First-principles data

Calculations on Lu2Si2O7 [C2/m] with r2SCAN meta-GGA yield a calculated band-gap energy of 5.3 eV. In the lab, it shows an optical gap of 7.15 eV (10 K, exciton peak in synchrotron VUV luminescence excitation).
With PBE+D3(BJ), we obtain for In5GaTe2Se4 [P3m1] (+2.4% biaxial strain in the (0001) plane) a calculated band-gap energy of 0.1 eV.
Calculations on La2Co3 [Cmce] (uniaxial strain ε = +2% along [100]) with GGA-PBE yield a calculated band-gap energy of 0.0 eV.
Calculations on LaYAl2O6 [I-42m] with GW (G0W0 from PBE) yield a calculated band-gap energy of 5.3 eV.
With rSCAN, we obtain for Pb2Sn4S3Se3 [Pm] (uniaxial strain ε = -0.5% along [001]) a calculated band-gap energy of 0.7 eV.
With HSE06@PBE, we obtain for Cs2Pb2Cl3Br3 [P4mm] a calculated band-gap energy of 2.7 eV. As measured, CsPbBr1.5Cl1.5 (alloy, Pnma) has a band gap of 2.72 eV.
With GW (G0W0 from PBEsol), we obtain for MgZnO2 [P4/mmm] a calculated band-gap energy of 3.5 eV. In experiments on Mg0.5Zn0.5O (alloy), the band gap is 4.5 eV (film).
With r2SCAN meta-GGA, we obtain for Ta2SiGe3 [Amm2] a calculated band-gap energy of 0.0 eV. When TaGe1.5Si0.5 (alloy) is measured, the band gap is 0 eV (metallic, no gap).
Calculations on Ga2In3AlN6 [Amm2] with GGA-PBEsol yield a calculated band-gap energy of 0.4 eV.
Calculations on titanium disulfide (TiS2) [P-3m1] (using the TiSe2 cell parameters) with optB88-vdW yield a calculated band-gap energy of 0.4 eV. As measured, TiS2 (P-3m1) has a band gap of 0.3 eV (give or take 0.1, an indirect gap, at an unstated temperature, by angle-resolved photoemission, on a nearly stoichiometric sample).
With r2SCAN0, we obtain for double perovskite Ba2ScNbO6 [Fm-3m] a calculated band-gap energy of 5.2 eV.
Calculations on PbSe [Cmcm] with HSE06@PBE yield a calculated band-gap energy of 1.2 eV. Measurements on PbSe (phase not stated) find a band gap of 0.27 eV (300 K, direct, at L point).
Calculations on β1-trinickel silicide (+2% equibiaxial strain in (001)) with r2SCAN meta-GGA yield a calculated band-gap energy of 0.0 eV. In the lab, unstrained Ni3Si (Pm-3m) shows a band gap of 0 eV (metallic, no gap).
Calculations on HfTiN2 [Pmmn] (-1% biaxial strain in the (001) plane) with r2SCAN meta-GGA yield a calculated band-gap energy of 0.0 eV.
Calculations on SnSSe [P63mc] (-1.5% biaxial strain in the (0001) plane) with GGA-PBE yield a calculated band-gap energy of 0.5 eV. When SnSSe (alloy, P-3m1) is measured, the band gap is 1.59 eV (nanostructure, diffuse reflectance).
Calculations on GaSc2N3 [P3m1] with r2SCAN+rVV10 yield a calculated band-gap energy of 2.4 eV.